{"compound": "BaAuAgSn2", "space_group": "F222", "method": "GGA-PBEsol", "unit-cell edge length a [Å]": 6.793, "unit-cell edge length b [Å]": 6.761, "unit cell dimension c [Å]": 11.28, "crystallographic density Dx [g cm⁻³]": 8.712, "mean distance to the closest neighbouring atom [Å]": 2.946, "average distance d_avg from Sn to the 5 nearest atoms [Å]": 2.788}
{"compound": "Sc2Se2Te", "space_group": "No. 71", "system": "under biaxial strain of +1.5% in the (100) plane", "method": "r²SCAN", "unit-cell edge length a [Å]": 3.956, "unit-cell edge length b [Å]": 5.457, "unit cell dimension c [Å]": 12.86, "crystallographic density Dx [g cm⁻³]": 4.492, "mean distance to the closest neighbouring atom [Å]": 2.740, "shortest Se–X distance (X in the first shell) [Å]": 2.693}
{"compound": "monoclinic Ga2O3", "system": "under biaxial strain of -4.5% in the (001) plane", "method": "r²SCAN", "unit-cell edge length a [Å]": 11.73, "unit-cell edge length b [Å]": 2.911, "unit cell dimension c [Å]": 6.031, "crystallographic density Dx [g cm⁻³]": 6.224, "mean distance to the closest neighbouring atom [Å]": 1.851, "shortest Ga–X distance (X in the first shell) [Å]": 1.823, "measured": "Ga2O3 (C2/m): a = 4.982, c = 13.433 Å (298 K, on the paper's own axes); unstrained Ga2O3 (β, C2/m): density 5.88 g/cm³ (X-ray density)"}
{"compound": "ordered TlBr0.6I0.4", "space_group": "No. 12", "method": "r²SCAN", "unit-cell edge length a [Å]": 17.25, "unit-cell edge length b [Å]": 4.717, "unit cell dimension c [Å]": 12.22, "crystallographic density Dx [g cm⁻³]": 6.283, "mean distance to the closest neighbouring atom [Å]": 3.288, "β (conventional cell) [°]": 126.3}
{"compound": "Ca3CdO4", "space_group": "No. 47", "system": "under biaxial strain of -1.5% in the (001) plane", "method": "r²SCAN", "unit-cell edge length a [Å]": 3.330, "unit-cell edge length b [Å]": 4.702, "unit cell dimension c [Å]": 6.786, "crystallographic density Dx [g cm⁻³]": 4.635, "mean distance to the closest neighbouring atom [Å]": 2.351, "shortest O–X distance (X in the first shell) [Å]": 2.351}
{"compound": "HgSnSe", "space_group": "P3m1", "method": "r²SCAN", "unit-cell edge length a [Å]": 4.261, "unit cell dimension c [Å]": 5.529, "crystallographic density Dx [g cm⁻³]": 7.609, "mean distance to the closest neighbouring atom [Å]": 2.930}
{"compound": "MgMnCo2", "space_group": "P4/mmm", "system": "-1.5% biaxial strain in the (001) plane", "method": "r²SCAN", "unit-cell edge length a [Å]": 2.820, "unit cell dimension c [Å]": 6.190, "crystallographic density Dx [g cm⁻³]": 6.649, "mean distance to the closest neighbouring atom [Å]": 2.463, "shortest Co–X distance (X in the first shell) [Å]": 2.397, "longest Co–X distance (X = first-shell neighbor) [Å]": 2.820}
{"compound": "CsSrH2F", "space_group": "No. 123", "method": "r²SCAN", "unit-cell edge length a [Å]": 4.846, "unit cell dimension c [Å]": 4.766, "crystallographic density Dx [g cm⁻³]": 3.583, "mean distance to the closest neighbouring atom [Å]": 2.602, "shortest H–X distance (X in the first shell) [Å]": 2.423, "longest H–X distance (X = first-shell neighbor) [Å]": 2.423}
{"compound": "ScGa", "space_group": "No. 11", "method": "r²SCAN", "unit-cell edge length a [Å]": 4.043, "unit-cell edge length b [Å]": 3.872, "unit cell dimension c [Å]": 5.474, "crystallographic density Dx [g cm⁻³]": 4.782, "mean distance to the closest neighbouring atom [Å]": 2.698, "average distance d_avg from Ga to the 9 nearest atoms [Å]": 2.820}
{"compound": "Mg2ScCu", "space_group": "P4mm", "method": "r²SCAN", "unit-cell edge length a [Å]": 3.164, "unit cell dimension c [Å]": 7.824, "crystallographic density Dx [g cm⁻³]": 3.331, "mean distance to the closest neighbouring atom [Å]": 2.846}
{"compound": "BaPbBO3Br", "space_group": "P3", "system": "+2.4% biaxial strain in the (0001) plane", "method": "r²SCAN", "unit-cell edge length a [Å]": 5.239, "unit cell dimension c [Å]": 6.987, "crystallographic density Dx [g cm⁻³]": 4.831, "mean distance to the closest neighbouring atom [Å]": 1.970, "shortest Ba–X distance (X in the first shell) [Å]": 2.606, "longest Ba–X distance (X = first-shell neighbor) [Å]": 2.606}
{"compound": "Mg2ScPd2", "space_group": "No. 12", "method": "r²SCAN", "unit-cell edge length a [Å]": 7.907, "unit-cell edge length b [Å]": 4.569, "unit cell dimension c [Å]": 5.533, "crystallographic density Dx [g cm⁻³]": 5.780, "mean distance to the closest neighbouring atom [Å]": 2.756, "β (conventional cell) [°]": 118.2}
{"compound": "Sb2SSeTe", "space_group": "No. 11", "system": "under biaxial strain of +2% in the (010) plane", "method": "r2SCAN+D3(BJ)", "unit-cell edge length a [Å]": 7.245, "unit-cell edge length b [Å]": 4.050, "unit cell dimension c [Å]": 10.54, "crystallographic density Dx [g cm⁻³]": 5.353, "mean distance to the closest neighbouring atom [Å]": 2.688, "shortest Sb–X distance (X in the first shell) [Å]": 2.509}
{"compound": "KNa2VO4", "space_group": "I-42m", "method": "HSE", "unit-cell edge length a [Å]": 5.718, "unit cell dimension c [Å]": 7.461, "crystallographic density Dx [g cm⁻³]": 2.723, "mean distance to the closest neighbouring atom [Å]": 1.991, "shortest Na–X distance (X in the first shell) [Å]": 2.296, "longest Na–X distance (X = first-shell neighbor) [Å]": 2.296}
{"compound": "Mg2BeCdS4", "space_group": "No. 160", "method": "GGA-PBEsol", "unit-cell edge length a [Å]": 3.869, "unit cell dimension c [Å]": 77.33, "crystallographic density Dx [g cm⁻³]": 2.964, "mean distance to the closest neighbouring atom [Å]": 2.329}
{"compound": "RbAsS2", "space_group": "No. 9", "method": "HSE", "unit-cell edge length a [Å]": 13.57, "unit-cell edge length b [Å]": 6.701, "unit cell dimension c [Å]": 6.240, "crystallographic density Dx [g cm⁻³]": 2.778, "mean distance to the closest neighbouring atom [Å]": 2.463, "β (conventional cell) [°]": 108.9}
{"compound": "Fe5Ga", "space_group": "Cmmm", "system": "+1.6% biaxial strain in the (001) plane", "method": "r²SCAN", "unit-cell edge length a [Å]": 4.045, "unit-cell edge length b [Å]": 12.09, "unit cell dimension c [Å]": 2.989, "crystallographic density Dx [g cm⁻³]": 7.928, "mean distance to the closest neighbouring atom [Å]": 2.490, "shortest Ga–X distance (X in the first shell) [Å]": 2.515}
{"compound": "YMnRuGe2", "space_group": "No. 22", "method": "r²SCAN", "unit-cell edge length a [Å]": 5.691, "unit-cell edge length b [Å]": 5.692, "unit cell dimension c [Å]": 10.74, "crystallographic density Dx [g cm⁻³]": 7.450, "mean distance to the closest neighbouring atom [Å]": 2.592, "average distance d_avg from Ru to the 4 nearest atoms [Å]": 2.461}
{"compound": "CsRbH2I4", "space_group": "I422", "method": "r²SCAN", "unit-cell edge length a [Å]": 8.305, "unit cell dimension c [Å]": 9.454, "crystallographic density Dx [g cm⁻³]": 3.708, "mean distance to the closest neighbouring atom [Å]": 2.412}
{"compound": "SiTe", "space_group": "No. 36", "method": "r2SCAN+rVV10", "unit-cell edge length a [Å]": 3.839, "unit-cell edge length b [Å]": 14.72, "unit cell dimension c [Å]": 4.065, "crystallographic density Dx [g cm⁻³]": 4.500, "mean distance to the closest neighbouring atom [Å]": 2.454}
{"compound": "ZrPd2P2", "space_group": "P-3m1", "method": "r²SCAN", "unit-cell edge length a [Å]": 3.902, "unit cell dimension c [Å]": 6.278, "crystallographic density Dx [g cm⁻³]": 7.342, "mean distance to the closest neighbouring atom [Å]": 2.439}
{"compound": "Be3N2", "space_group": "No. 194", "system": "under biaxial strain of +1.2% in the (0001) plane", "method": "HSE", "unit-cell edge length a [Å]": 2.862, "unit cell dimension c [Å]": 9.658, "crystallographic density Dx [g cm⁻³]": 2.668, "mean distance to the closest neighbouring atom [Å]": 1.688, "shortest Be–X distance (X in the first shell) [Å]": 1.653, "longest Be–X distance (X = first-shell neighbor) [Å]": 1.817, "measured": "unstrained Be3N2 (hexagonal high-temperature form, P63/mmc): a = 2.841, c = 9.693 Å; unstrained Be3N2 (β, hexagonal, P63/mmc): density 2.71 g/cm³ (theoretical (X-ray) density)"}
{"compound": "Mg3BN3", "space_group": "No. 123", "method": "HSE", "unit-cell edge length a [Å]": 3.081, "unit cell dimension c [Å]": 7.854, "crystallographic density Dx [g cm⁻³]": 2.802, "mean distance to the closest neighbouring atom [Å]": 1.748, "shortest B–X distance (X in the first shell) [Å]": 1.337, "longest B–X distance (X = first-shell neighbor) [Å]": 1.337, "measured": "Mg3BN3 (hexagonal, Mg3BN3(I), low-pressure phase, P63/mmc): density 2.4 g/cm³ (calculated from lattice parameters)"}
{"compound": "V3Mo2", "space_group": "R-3m", "method": "r²SCAN", "unit-cell edge length a [Å]": 4.240, "unit cell dimension c [Å]": 13.60, "crystallographic density Dx [g cm⁻³]": 8.109, "mean distance to the closest neighbouring atom [Å]": 2.595, "shortest Mo–X distance (X in the first shell) [Å]": 2.589, "longest Mo–X distance (X = first-shell neighbor) [Å]": 2.711}
{"compound": "BaSe3", "space_group": "No. 113", "system": "at p = 1.5 GPa", "method": "r²SCAN", "unit-cell edge length a [Å]": 7.268, "unit cell dimension c [Å]": 4.210, "crystallographic density Dx [g cm⁻³]": 5.588, "mean distance to the closest neighbouring atom [Å]": 2.617, "shortest Ba–X distance (X in the first shell) [Å]": 3.337, "longest Ba–X distance (X = first-shell neighbor) [Å]": 4.210, "measured": "BaSe3 (BaS3 type, P-421m) at ambient pressure: a = 7.28, c = 4.25 Å (X-ray powder diffraction), density 5.52 g/cm³ (X-ray powder diffraction)"}
{"compound": "half-Heusler TiPtGe", "method": "r²SCAN", "unit-cell edge length a [Å]": 5.950, "crystallographic density Dx [g cm⁻³]": 9.953, "mean distance to the closest neighbouring atom [Å]": 2.576, "shortest Ge–X distance (X in the first shell) [Å]": 2.576, "longest Ge–X distance (X = first-shell neighbor) [Å]": 2.576, "measured": "a = 5.935 Å (powder, diffraction)"}
{"compound": "Ir3Rh", "space_group": "No. 221", "method": "r²SCAN", "unit-cell edge length a [Å]": 3.832, "crystallographic density Dx [g cm⁻³]": 20.05, "mean distance to the closest neighbouring atom [Å]": 2.710}
{"compound": "GaAlNAs", "space_group": "No. 156", "system": "at p = 9 GPa", "method": "r²SCAN", "unit-cell edge length a [Å]": 3.478, "unit cell dimension c [Å]": 5.844, "crystallographic density Dx [g cm⁻³]": 5.035, "mean distance to the closest neighbouring atom [Å]": 2.017, "shortest Al–X distance (X in the first shell) [Å]": 1.850, "longest Al–X distance (X = first-shell neighbor) [Å]": 1.850}
{"compound": "ordered CdSe0.25Te0.75", "space_group": "No. 6", "system": "under biaxial strain of -0.5% in the (001) plane", "method": "HSE", "unit-cell edge length a [Å]": 7.433, "unit-cell edge length b [Å]": 4.542, "unit cell dimension c [Å]": 7.945, "crystallographic density Dx [g cm⁻³]": 5.644, "mean distance to the closest neighbouring atom [Å]": 2.749, "shortest Te–X distance (X in the first shell) [Å]": 2.809}
{"compound": "AgGaSeTe", "space_group": "No. 9", "system": "at p = 6 GPa", "method": "HSE", "unit-cell edge length a [Å]": 8.537, "unit-cell edge length b [Å]": 8.532, "unit cell dimension c [Å]": 6.905, "crystallographic density Dx [g cm⁻³]": 6.295, "mean distance to the closest neighbouring atom [Å]": 2.468, "shortest Ga–X distance (X in the first shell) [Å]": 2.377}
{"compound": "CoAsO4", "space_group": "No. 12", "system": "under biaxial strain of +1.2% in the (100) plane", "method": "r2SCAN+D3(BJ)", "unit-cell edge length a [Å]": 10.18, "unit-cell edge length b [Å]": 2.858, "unit cell dimension c [Å]": 4.897, "crystallographic density Dx [g cm⁻³]": 5.236, "mean distance to the closest neighbouring atom [Å]": 1.859, "shortest As–X distance (X in the first shell) [Å]": 1.816}
{"compound": "Mn2AlSi", "space_group": "No. 123", "method": "GGA-PBEsol", "unit-cell edge length a [Å]": 2.878, "unit cell dimension c [Å]": 5.565, "crystallographic density Dx [g cm⁻³]": 5.942, "mean distance to the closest neighbouring atom [Å]": 2.432}